Calculated properties

At the r2SCAN meta-GGA level, stannite copper cadmium germanium selenide in I-42m, no. 121 shows a ΔH_f of -0.42 eV/atom.

At the r2SCAN+rVV10 level, Bi4MgS7 in P-3m1, no. 164 shows a magnetization M of 0.00 Bohr magnetons per atom.

At the r2SCAN+rVV10 level, CsTlGe2Te4(120) in P21/c, no. 14 shows a γ_surf of 0.25 J/m2.

According to r2SCAN meta-GGA, KSnSb in P63mc has an atomic volume of 36.8 Å³ per atom. When KSnSb (P63mc) is measured, the volume is 35.89 Å³/atom (diffraction).

At the HSE06 hybrid DFT level, ordered Cs0.5Li0.5GaSCl2 in P31, no. 144 shows a magnetization M of 0.00 Bohr magnetons per atom.

According to r2SCAN+rVV10, RbInBr2 in Pnma, no. 62 has a shear elastic modulus of 8 GPa and a Young's modulus E of 19 GPa.

According to HSE06, with a core hole, hexagonal barium monoaluminate in P63, no. 173 (element: O) has a largest O 1s core-level shift between sites in HSE06 of 0.22 eV.

At the HSE06 hybrid DFT level, CaMg2P2 in P-3m1 shows a κ_ph(300 K) along a from HSE06 Boltzmann transport calculations of 8.29 W/(m·K), a κ_lat along the b axis at room temperature from the phonon Boltzmann equation in HSE06 of 8.29 W/(m·K), a phonon thermal conductivity along c at room temperature from Boltzmann transport calculations with the HSE06 hybrid functional of 7.21 W/(m·K), a mean free path above which phonons carry half of the heat at room temperature (Boltzmann transport, HSE06) of 28.9 nm, an average isotopically pure lattice thermal conductivity at room temperature (BTE, HSE06) of 8.13 W/(m·K) and a four-phonon contribution to the total scattering rate of heat-carrying phonons at room temperature (HSE06) of 6 %.

At the r2SCAN meta-GGA level, the (101) surface of Hg2WO4 in P21/c shows a γ_surf of 0.30 J/m2.

At the HSE06 hybrid DFT level, sodium aurate in C2/m, no. 12 shows a calculated minimum direct energy gap of 3.40 eV.

At the r2SCAN+rVV10, without spin-orbit coupling, at 300 K level, ordered Rb0.5Na0.5NbSe2 in P-3m1, no. 164 shows a m*_DOS,e of 4.23 m₀ and a hole density-of-states effective mass of 0.63 m₀.

At the DFT (PBEsol) level, the (100) surface of LiNiPtSb in P4/nmm (no spin) shows a vacuum work function of 4.07 eV.

According to r2SCAN meta-GGA, NiSn(11-20) in P63/mmc, no. 194 (no spin) has a γ_surf of 1.37 J/m2.

According to r2SCAN+U, vanadium monoxide in Cmcm, no. 63 has a thermal-conductivity-weighted median phonon mean free path Λ_50 at room temperature (Boltzmann transport, r2SCAN with Hubbard U) of 51.2 nm and a four-phonon contribution to the total scattering rate of heat-carrying phonons at room temperature (BTE, r2SCAN+U) of 4.1 %.

According to r2SCAN meta-GGA, Pr8YGa in P-3m1 (remark: 4f moments left out) has a highest magnetic moment on any atom of 0.16 μ_B, a μ_0M of 0.00 T and an abs(P(E_F)) of 0.00 %.

At the Boltzmann equation in the hybrid HSE06, with Hf's mass set to 48 level, La2HfO5 in Pnma, no. 62 (temperature: 300, mass of: Hf, mass: 48.0) shows an average κ_L at room temperature (HSE06 BTE, one element's mass modified) of 4.66 W/(m·K), a lattice thermal conductivity along the most conductive direction at room temperature from the Boltzmann transport equation (HSE06, atomic mass of one element changed) of 6.73 W/(m·K), a HSE06 Boltzmann-transport lattice thermal conductivity κ_l along the poorest-conducting direction at room temperature after mass substitution on one element of 3.61 W/(m·K), a κ_L,max/κ_L,min at room temperature (HSE06 phonon BTE, mass of one element altered) of 1.87, an average isotopically pure lattice thermal conductivity at room temperature (BTE, HSE06, atomic mass of one element changed) of 4.67 W/(m·K) and a phonon ⟨Γ/ω⟩ at room temperature (HSE06, BTE, modified mass for one element) of 2.54 %.